First-principles data

* NiAs-type niobium monosulfide, ε_[11-20] = -2.25%, uniaxial: optB88-vdW cell volume per atom 15.6 A^3/atom; vs experimental value: unstrained NbS (P63/mmc): volume 15.42 Å³/atom (diffraction)
* SrAu2Ga2 [P4/nmm], at 4 GPa: PBEsol cell volume per atom 20.0 A^3/atom
* SnSrS<sub>2</sub> [R-3m]: PET-OMAD-S (machine-learned potential) cell volume per atom 25.5 A^3/atom
* Be<sub>5</sub>Hg<sub>2</sub>S<sub>7</sub> [I-4m2]: r2SCAN cell volume per atom 17.2 A^3/atom